Calculated properties

| Formula | Symmetry | Case | experiment | Functional | Remark | Result |
|---|---|---|---|---|---|---|
| AlSnN2H | P-6m2, #187 | Sn_Al× defect, 30-atom host supercell | - | PBEsol | doubtful | net magnetic moment of the simulation cell (spin only) 0.124 μB; largest on-site spin moment 0.015 μB |
| SnS (stannous sulfide) | Pnma, #62 | - | volume 24.54 Å³/atom (diffraction) | PET-OMAD-S (machine-learned potential) | - | volume 23.2 Å3/atom |
| rock-salt zirconium(III) nitride(001) | Fm-3m, #225 | 9.1 Å slab | - | PBE | doubtful: it includes the strain energy of another functional's geometry | specific surface energy 1.39 J/m² |
| GaAs (gallium monoarsenide) | Cmc21, #36 | V_Ga× defect, biaxially strained by +1% in the (10-10) plane, cell of 32 atoms | - | PBEsol | - | average nearest-neighbor outward relaxation at the defect site -0.273 Å; maximum host-atom displacement 0.296 Å |
| ordered Sc0.5Al0.5N(010) | Cm, #8 | 15.4 Å slab | - | PBEsol | - | avg. NN distance rNN 1.920 Å; vertical distance between the film's topmost and bottommost nuclei 13.93 Å; minimum atomic pair distance r_min 1.827 Å |
| ZnTe (zinc telluride) | - | thin (10-10)-oriented layer, thickness ~11 Å, O replacing the outermost Te atoms | - | PBE | - | avg. NN distance rNN 2.341 Å; z_max − z_min of the atomic positions 6.956 Å; distance from a substituted site to the nearest host atom in the film 1.879 Å |
| PbSO3 | P21/m | (010) surface, 5.3 Å film | - | PBE | doubtful: it includes the strain energy of another functional's geometry | specific surface energy 0.25 J/m² |
| ordered Hf0.5Ti0.5Si(100) | Pmn21, #31 | 3.7 Å slab | - | PET-OMat-S (machine-learned potential) | - | specific surface energy 1.89 J/m² |
| Hf3TiN4 | Pm-3m | neutral H interstitial, 32-atom cell | - | r2SCAN | - | density of states within about 0.4 eV of the Fermi energy 0.344 states/eV per atom |
| stishovite (silicon(IV) oxide) | - | (100) surface, 10.5 Å slab | bulk SiO2 (P42/mnm): optical gap 8.75 eV (single crystal, 290 K, optical absorption threshold) | LDA | - | computed smallest direct gap 4.526 eV |
| BaSrTi2O6 (BST 50/50) | R3m, #160 | vanadium substitutional on titanium (site 1 of 2), 1 in every 8 substituted | - | PBEsol | - | lattice parameter along the a axis 5.550 Å; cell length c 13.60 Å; average distance from the impurity site to the 6 nearest atoms 1.925 Å; lattice volume change on a per-atom basis -1.252 % |
| gamma-TiCu(101) | P4/nmm, #129 | 11.1 Å slab | - | PBEsol | - | density of states within about 0.2 eV of the Fermi energy 0.909 states/eV per atom |
| TiW2(110) | C2/m, #12 | 7.8 Å slab | - | PET-OMat-S (machine-learned potential) | - | specific surface energy 2.81 J/m² |
| Zr3CN | R3c, #161 | S_C defect, 12.5% S substitution | - | PBE | - | lattice parameter along the a axis 5.740 Å; cell length c 16.02 Å; average distance from the impurity site to the 6 nearest atoms 2.481 Å; lattice volume change on a per-atom basis 1.762 % |
| SnGeTeSe3 | - | two-dimensional (2D) nanosheet | - | PET-OMat-S (machine-learned potential) | - | ΔEf -0.16 eV/atom |
| Nb12Al2GaSn | Fm-3, #202 | - | - | PET-MAD-S 1.6 (machine-learned potential) | - | bulk modulus B0 132 GPa |
| InGaAl2N4 | P-42m | Ti substituting for Ga, 1 in 4 | - | PBEsol | doubtful: the moment doesn't fit the electron count, so bands are partly filled on this k-mesh | net magnetic moment of the simulation cell (spin only) 0.853 μB; largest on-site spin moment 0.545 μB |
| FeB-type hafnium monosilicide(001) | - | 15.6 Å slab | - | WC | - | work function φ 4.21 eV |
| Fe2As (diiron arsenide) | P4/nmm, #129 | Cu_Fe defect (12-fold site), 1 in every 16 substituted | - | PBEsol | - | lattice parameter along the a axis 3.549 Å; cell length c 5.822 Å; average distance from the impurity site to the 12 nearest atoms 2.515 Å; lattice volume change on a per-atom basis -0.474 % |
| Pt8GeSi7 | Pm | - | - | PET-OMat-S (machine-learned potential) | - | largest normal-mode wavenumber at the simulation cell's Brillouin-zone center 402.2 cm⁻¹ |
| ZrNbC2(11-20) | R-3m, #166 | 8.0 Å slab | - | PBEsol | - | avg. NN distance rNN 2.165 Å; vertical distance between the film's topmost and bottommost nuclei 6.326 Å; minimum atomic pair distance r_min 2.065 Å |
| monoclinic GaAlO3(100) | - | 17.5 Å slab | - | PBE | - | VBM depth below vacuum 6.77 eV |
| Zn2SeS | P2 | - | - | MACE-MPA-0 (machine-learned potential) | - | ΔEf -0.56 eV/atom |
| Sn2SeO3 | R-3m | P substituting for Se, 1 in 4 | - | PBEsol | - | computed maximum gap around the Fermi energy 0.886 eV; computed E_LUMO − E_HOMO 0.073 eV |
| SbNi2AlO6 | R3, #146 | V_Ni× defect (site 1 of 2), pure-element reservoirs, 40-atom supercell | - | RPBE | doubtful: it includes the strain energy of another functional's geometry | formation energy 0.90 eV |
| Y3InN4 | I4/mmm, #139 | Sn_In defect, 1 in every 4 substituted | - | PBEsol | - | ΔE_sub 0.40 eV |
| Ta3Nb3CN5 | Pm | - | - | PBE | - | density of states within about 0.4 eV of the Fermi energy 0.150 states/eV per atom; energy of mixing ΔE_mix (reference states: TaNbN2 and TaNbC2, both in space group Pm) -36.88 meV atom⁻¹ |
| ordered Sn0.375Ge0.625 | P-43m, #215 | - | - | r2SCAN+rVV10 | - | volume 27.0 Å3/atom |
| In2AlSb3(11-20) | P3m1, #156 | 6.8 Å slab | - | LDA | - | computed smallest direct gap 0.537 eV |
| RhO2 (rhodium(IV) oxide) | P42/mnm, #136 | B_i× defect, 24-atom host supercell | - | PBE | doubtful: the average over energy may be far from the value at the Fermi level itself, and can even change the other way | density of states within about 0.4 eV of the Fermi energy 0.483 states/eV per atom |
| AlGa2N3 | Imm2 | (100) surface, 4.7 Å film | - | PBE | doubtful: it includes the strain energy of another functional's geometry | specific surface energy 2.09 J/m² |
| TaVC2(10-10) | R-3m, #166 | 3.5 Å slab | - | r2SCAN | - | density of states within about 0.2 eV of the Fermi energy 0.533 states/eV per atom |